DFT results

CdZnW2O8 in P2, +1.5% shear strain between [001] and [010] | PBE | mean electron mass 1.66 m_e
TiHfPb2O6 in P4mm, tetragonal | PBE | bulk modulus 91 GPa
TaWCN in Pmm2, -2% biaxial strain in the (001) plane | PBEsol | density of states within about 0.2 eV of the Fermi level 0.099 states/eV per atom | energy relative to the unstrained cell 24.14 meV/atom | mean in-plane stress, positive in tension -18.67 GPa
Sn2Ni3Ag3 in Pmm2, orthorhombic | AM05 | volume 15.5 Å³/atom
Al7N2P3As2 in Imm2 | PET-OMat-S (machine-learned potential) | energy of formation -0.59 eV/atom
SrBaSi4 in P2/m, monoclinic, -0.75% (010) biaxial strain | PBEsol | longest distance from Ba to its first shell of neighbours 3.248 Å | strain normal to the (010) plane 0.428 %
MgH2O2, two-dimensional structure | rSCAN | electron affinity 0.81 eV
SnInPBr in R3m, rhombohedral | rVV10 | volume 28.0 Å³/atom
AgLiCs2Cl4 in P4mm, tetragonal | rSCAN | hole mass (harmonic mean over directions) 1.615 m_e
niccolite (NiAs), initialized in the P63/mmc phase | PBE+SOC (remark: doubtful) | mean Fermi velocity 5.175 10⁵ m/s
Zn3Cd2Mg2O7 in R3m, rhombohedral, +2.4% (0001) biaxial strain, out-of-plane dimension fixed | BLYP+D3 | calculated smallest direct gap 0.321 eV
AlGa3As4 in Pmm2, orthorhombic, +2% (100) biaxial strain | MS2 | calculated smallest direct gap 0.933 eV; vs measured: Ga0.75Al0.25As (alloy, F-43m): band gap 1.81 eV (film, 300 K, direct, reflectivity)
PtLi2F6 in P4_2/mnm, tetragonal, +1% (001) biaxial strain | PBEsol | static permittivity 6.1
BiHgCaF in P4/nmm, tetragonal | PBEsol | density of states within about 0.2 eV of the Fermi level 0.192 states/eV per atom
rock-salt CsCl, at a pressure of 2 GPa | r2SCAN | volume 38.7 Å³/atom; vs measured: CsCl (Fm-3m) at ambient pressure: volume 43.24 Å³/atom (diffraction)
Mg3P2 in P-3m1, trigonal | r2SCAN | bulk modulus 66 GPa